Computed values

## MgHfO3 (R3m)
r2SCAN results
remark: without LO-TO splitting
highest zone-center phonon: 703 cm⁻¹

## HgC$_2$Se$_2$ (#7)
PET-OMAD-S (machine-learned potential) results
remark: without LO-TO splitting
highest zone-center phonon: 1505 cm⁻¹

## NbLiSe$_3$ (#12)
SevenNet-l3i5 (machine-learned potential) results
remark: doubtful: it relaxed to a cell whose proportions differ from the given one's by over 8%; without LO-TO splitting
highest zone-center phonon: 277 cm⁻¹

## CdSiN$_2$ (#160)
PBEsol results
remark: without LO-TO splitting
highest zone-center phonon: 1064 cm⁻¹

## Al$_2$Nb$_5$C$_3$ (#166)
PET-OMAD-S (machine-learned potential) results
remark: without LO-TO splitting
highest zone-center phonon: 636 cm⁻¹

## SnZnO$_3$ (#160)
PET-MAD-S 1.6+D3(BJ) (machine-learned potential) results
remark: without LO-TO splitting
highest zone-center phonon: 600 cm⁻¹

## ZrHfBiLiO$_6$ (#82)
SevenNet-l3i5 (machine-learned potential) results
remark: without LO-TO splitting
highest zone-center phonon: 793 cm⁻¹

## SnInMn$_6$C$_2$ (#123)
SevenNet-0 (machine-learned potential) results
remark: without LO-TO splitting
highest zone-center phonon: 513 cm⁻¹

## CsCl-type RhTi
PBE results
remark: without LO-TO splitting
highest zone-center phonon: 182 cm⁻¹

## CdS (#186), using the CdSe cell parameters
PBEsol results
remark: without LO-TO splitting
highest zone-center phonon: 245 cm⁻¹
observed: CdS (F-43m): highest zone-centre phonon 246 cm⁻¹ (film, 4.1 nm, 100 K, in situ resonant Raman)

## ordered Ge$_{0.25}$Si$_{0.75}$ (#160), at a pressure of 1 GPa
Tersoff (force field) results
remark: without LO-TO splitting
highest zone-center phonon: 525 cm⁻¹
observed: Ge0.25Si0.75 (diamond-type random alloy, Fd-3m): highest zone-centre phonon 502 cm⁻¹ (film, 300 K, Raman scattering)

## rutile SnO2 (P42/mnm), -0.75% uniaxial strain along [100]
SevenNet-l3i5 (machine-learned potential) results
remark: without LO-TO splitting
highest zone-center phonon: 726 cm⁻¹
observed: unstrained SnO2 (rutile, P42/mnm): highest zone-centre phonon 779.5 cm⁻¹ (powder, 80 K, Raman spectroscopy)